Computed values

Formula	Space group	System	Method	Remark	Result	observed
tetragonal copper hafnium phosphide CuHfP₂	No. 129	-	HSE06	doubtful: the average over energy may be far from the value at the Fermi level itself, and can even change the other way	density of states N(E) averaged over approximately E_F ± 0.2 eV 0.241 states/eV per atom	-
Hf2Ta2CN3	Cmmm	on the lattice of Hf2Zr2CN3	r2SCAN+SOC	-	density of states N(E) averaged over approximately E_F ± 0.2 eV 0.283 states/eV per atom	-
trigonal mercury tin gallium fluoride HgSnGaF₆	No. 143	-	TASK	-	density of states N(E) averaged over approximately E_F ± 0.2 eV 0.394 states/eV per atom	-
monoclinic Ni-Cu-Sn compound NiCu₂Sn₄	No. 12	+2% axial strain along [001] at fixed cross-section	HSE06	-	density of states N(E) averaged over approximately E_F ± 0.2 eV 0.287 states/eV per atom	-
tetragonal Ti-Au compound TiAu₄	No. 87	+1.5% axial strain along [100] at fixed cross-section	LDA	-	density of states N(E) averaged over approximately E_F ± 0.2 eV 0.693 states/eV per atom	-
rhombohedral Au	No. 166	-	PBEsol	-	density of states N(E) averaged over approximately E_F ± 0.2 eV 0.291 states/eV per atom; Fermi-surface average of v_F 12.69 10⁵ m/s; Voigt–Reuss–Hill shear modulus 27.78 GPa; modulus of elasticity (Hill average) 79.13 GPa; Hill-averaged Poisson ratio 0.424; longitudinal sound speed in the polycrystalline material 3.314 km/s	Au (Fm-3m): shear modulus = 27 GPa (polycrystal, pure, annealed), Poisson's ratio = 0.42; Au (fcc, Fm-3m): Young's modulus = 81 GPa; Au (phase not stated): longitudinal speed of sound = 3.24 km/s (hard drawn, isotropic)
tetragonal Y-Mo compound YMo₅	No. 123	-	LDA	-	density of states N(E) averaged over approximately E_F ± 0.2 eV 0.811 states/eV per atom	-
orthorhombic tin copper sulfide SnCuS₂	No. 53	-	PBEsol	-	density of states N(E) averaged over approximately E_F ± 0.2 eV 0.497 states/eV per atom	-
L12 VRh₃	-	-	r2SCAN	-	density of states N(E) averaged over approximately E_F ± 0.2 eV 0.553 states/eV per atom; Fermi-surface average of v_F 5.095 10⁵ m/s; directionally averaged bare plasma frequency 5.670 eV; direction-averaged ρλ 9.365 10⁻¹⁶ Ω m²	-
tetragonal Ca-La-Zn compound CaLa₂Zn	No. 123	-	PBEsol	-	density of states N(E) averaged over approximately E_F ± 0.2 eV 1.132 states/eV per atom; Voigt–Reuss–Hill shear modulus 16.33 GPa; modulus of elasticity (Hill average) 40.88 GPa; elastic stiffness constant C11 52.23 GPa; elastic stiffness constant C12 27.47 GPa; elastic stiffness constant C13 20.90 GPa	-
V2Ni	P-3m1	-	PBEsol	-	density of states N(E) averaged over approximately E_F ± 0.2 eV 1.521 states/eV per atom; elastic stiffness constant C11 278.1 GPa; elastic stiffness constant C12 207.8 GPa; elastic stiffness constant C13 147.2 GPa; elastic stiffness constant C33 342.8 GPa; elastic stiffness constant C44 31.38 GPa	-
tetragonal titanium copper germanide Ti₂CuGe	No. 123	-	r2SCAN	-	density of states N(E) averaged over approximately E_F ± 0.2 eV 0.922 states/eV per atom; Fermi-surface average of v_F 2.685 10⁵ m/s	-
tetragonal GeNb₂GaSb₂	No. 115	-	LDA	-	density of states N(E) averaged over approximately E_F ± 0.2 eV 0.323 states/eV per atom	-
orthorhombic W-Mo-Ru-Rh compound WMoRu₄Rh₂	No. 38	with the lattice vectors of WMoRu₄Ag₂	HSE06	-	density of states N(E) averaged over approximately E_F ± 0.2 eV 0.480 states/eV per atom	-
monoclinic Ag-Al compound Ag₃Al₅	No. 10	-	HSE12s+SOC	-	density of states N(E) averaged over approximately E_F ± 0.2 eV 0.274 states/eV per atom	-
rhombohedral Y-Au-Zn-Al compound Y₄AuZn₂Al	No. 166	-	r2SCAN+D3(BJ)	-	density of states N(E) averaged over approximately E_F ± 0.2 eV 0.583 states/eV per atom	-